Simulation summary

PdTh2Te6 in #6
functional: r2SCAN+rVV10
crystallographic density Dx: 7.81 g cm⁻³
cohesive energy per atom: 4.58 eV/atom
D(EF): 0.348 per eV per atom

BaAlGe in #194
functional: PBEsol, harmonic
lowest zone-centre optic phonon wavenumber calculated with PBEsol (negative when imaginary): 44 cm^-1
PBEsol wavenumber of the highest mode at q = 0 with no LO-TO correction: 345 cm^-1
PBEsol-calculated frequency of the lowest-lying cell-doubling phonon (negative for an unstable mode): 44 cm^-1
most negative phonon frequency (PBEsol, 0 if no imaginary modes): 0 cm^-1
highest phonon frequency calculated with PBEsol: 345 cm^-1
PBEsol mean phonon frequency ⟨ω⟩: 147 cm^-1

zinc uranate (ZnUO4) in #166, temperature: 600, doping: 20
functional: r2SCAN's bands with HSE06's correction to the gap (with spin-orbit coupling)
computed bandgap including spin-orbit coupling (negative if the bands overlap): 3.70 eV

ZrPd3 in Pm-3m
functional: r2SCAN meta-GGA
cell volume per atom: 16.0 A^3/atom
measured: ZrPd3 (P63/mmc): volume 15.74 Å³/atom (diffraction)

LaHgI5 in #6
functional: r2SCAN+rVV10
vertical energy spacing from the valence band edge to the next band below: 0.28 eV
minimum energy separation to the next conduction band for states near the CBM: 0.70 eV
minimum energy spacing between the highest and second-highest valence bands near the band edge: 0.18 eV
energy separation between the CBM and the opposite-spin conduction band edge: 0.00 eV
abs(Ev↑ − Ev↓): 0.00 eV
electron effective mass averaged in the layer plane: 0.46 m_0

Y4Nb3O12(AsO4) in #3
functional: r2SCAN+rVV10
cell volume per atom: 12.1 A^3/atom

RbPS2Cl2 in #15
functional: HSE06 hybrid DFT
computed band-gap energy: 3.38 eV

Tl2Si4O9 in #176
functional: r2SCAN, averaged at 300 K
mean hole effective mass mh*: 1.43 m_0